First-principles data

We ran TASK on Tl2PdHgCl6 in C2/m (applied [001]–[010] shear of +4.5%) and found that its theoretical band gap is 1.81 eV.

We ran MACE-MPA-0 (machine-learned potential) on RuPdZn2 in Fm-3m and found that its longitudinal speed of sound in a polycrystal is 4.798 km/s, its transverse speed of sound in a polycrystal is 2.525 km/s and its elastic Debye temperature is 347.7 K.

We ran DFT (PBEsol) on CaZn2Ga2N4 in Cm (remark: without LO-TO splitting) and found that its highest zone-center phonon is 727 cm-1.

We ran PBEsol+SOC on Pr2CoCu3B4 in C222 and found that its density of states within about 0.4 eV of the Fermi level is 1.592 states/eV per atom, its largest spin moment on one atom is 1.734 μB and its largest orbital moment on one atom, in size is 1.423 μB.

We ran CAM-B3LYP on Al4GaN5 in R-3m and found that its theoretical band gap is 7.87 eV.

We ran DFT (PBEsol) on VFeCoGa in F-43m (+1.6% biaxial strain in the (001) plane) and found that its volume is 11.5 Å³/atom.

When Ga3InN3As in P3m1 is calculated with BLYP, the density of states within about 0.2 eV of the Fermi level is 0.152 states/eV per atom.

We ran r2SCAN+D3(BJ) on LiTaIrAl in F-43m and found that its formation energy is -0.76 eV/atom.

When Be5STe4 in R3m (+2% biaxial strain in the (10-10) plane) is calculated with GFN1-xTB (tight binding), the energy relative to the unstrained cell is 9.618 meV/atom and the mean in-plane stress, positive in tension is 3.715 GPa.

We ran hybrid DFT (HSE06) on Zr4Sc2C3 in C2/m and found that its volume is 17.2 Å³/atom.

When Rh2CuAl in Fm-3m is calculated with revTPSS, the volume is 12.9 Å³/atom.

We ran hybrid DFT (HSE06) on SiGe9 in I-4m2 and found that its theoretical smallest direct gap is 0.961 eV and its hole mass (harmonic mean over directions) is 0.093 m_e.

When PbSn2ZnS4 in Cm is calculated with DFT (r2SCAN) (remark: without LO-TO splitting), the highest zone-center phonon is 322 cm-1.

We ran DFT (LDA) on AgHg2GaSe3S in Cm and found that its volume is 25.1 Å³/atom.

We ran DFT (PBEsol) on rhombohedral perovskite potassium niobate (+2% (0001) biaxial strain) and found that its volume is 13.2 Å³/atom. In the lab, unstrained KNbO3 (P4mm) shows a volume of 12.98 Å³/atom (diffraction).

We ran SCAN+rVV10 on V4MoC4 in I4/m and found that its volume is 9.9 Å³/atom.